LaNiO2(O2) in P21/c; r²SCAN; average volume per atom: 12 Å³ per atom
HfTa2C3 in #71; r²SCAN; average volume per atom: 12 Å³ per atom
Hf2Te3 in #148; vdW-DF-cx; average volume per atom: 27 Å³ per atom
Sc2Sb in #129; r²SCAN; average volume per atom: 23 Å³ per atom; vs expt.: volume = 23.09 Å³/atom (293 K, diffraction)
Ba2MgO3 in #70; r²SCAN; average volume per atom: 18 Å³ per atom
ordered Mg0.5Cd0.25Zn0.25S in #121; r2SCAN+rVV10; average volume per atom: 22 Å³ per atom
MnFe3Si4 in #146; r²SCAN; average volume per atom: 11 Å³ per atom
SrLa4H10 in #166; r²SCAN; average volume per atom: 15 Å³ per atom
Ba3Rh7B2 in R-3m; r²SCAN; average volume per atom: 17 Å³ per atom
RbCoF3 in P63/mmc; r²SCAN; average volume per atom: 14 Å³ per atom
SrCa2N2 in #164; r2SCANh; average volume per atom: 18 Å³ per atom
Cs2LiSbCl6 in Fm-3m; r²SCAN; average volume per atom: 29 Å³ per atom
K2NaH2IO6·4H2O in #2; r²SCAN; average volume per atom: 10 Å³ per atom; vs expt.: volume = 10.39 Å³/atom (diffraction)
CePd2Ga3 in #191; r2SCAN+rVV10; average volume per atom: 18 Å³ per atom; vs expt.: volume = 17.88 Å³/atom (diffraction)
Sc4AsS3 in #166; r²SCAN; average volume per atom: 18 Å³ per atom
Mn3Zn11 in #71; r²SCAN; average volume per atom: 15 Å³ per atom
Nb5Ga3 in #140; r²SCAN; average volume per atom: 17 Å³ per atom; vs expt.: volume = 16.78 Å³/atom (diffraction)
Sr2CaF6 in #71; r²SCAN; average volume per atom: 15 Å³ per atom
ScNi4Sn in #216; r²SCAN; average volume per atom: 13 Å³ per atom; vs expt.: volume = 13.67 Å³/atom (diffraction)
Hg2P2O7·2H2O in #2; r2SCAN+rVV10; average volume per atom: 11 Å³ per atom; vs expt.: volume = 11.19 Å³/atom (diffraction)
Ba2Ni5Ge4 in C2/m; r²SCAN; average volume per atom: 19 Å³ per atom
Sr4Zr3O10 in #139; r²SCAN; average volume per atom: 15 Å³ per atom
chalcopyrite-type CuPN2; r2SCAN+rVV10; average volume per atom: 10 Å³ per atom
BaNb2O6 in #162, NM calculation; r²SCAN; average volume per atom: 16 Å³ per atom; vs expt.: BaNb2O6 (P21/c): volume = 13.86 Å³/atom (diffraction)
ZrTaC2 in R-3m; r²SCAN; average volume per atom: 12 Å³ per atom
double perovskite NaLa2OsO6; HSE; average volume per atom: 13 Å³ per atom; vs expt.: volume = 13.38 Å³/atom (294 K, diffraction)
KCrF6 in #148; r2SCAN+U; average volume per atom: 14 Å³ per atom
ZnNi2O4 in #88; r2SCAN+U; average volume per atom: 10 Å³ per atom
MgWRu2 in #225; r²SCAN; average volume per atom: 14 Å³ per atom
SrCa3Hf4O12 in Pm; r²SCAN; average volume per atom: 13 Å³ per atom
CaHgSe2 in #31; r2SCAN+rVV10; average volume per atom: 32 Å³ per atom
Hf2CSb in #194; optB86b-vdW; average volume per atom: 17 Å³ per atom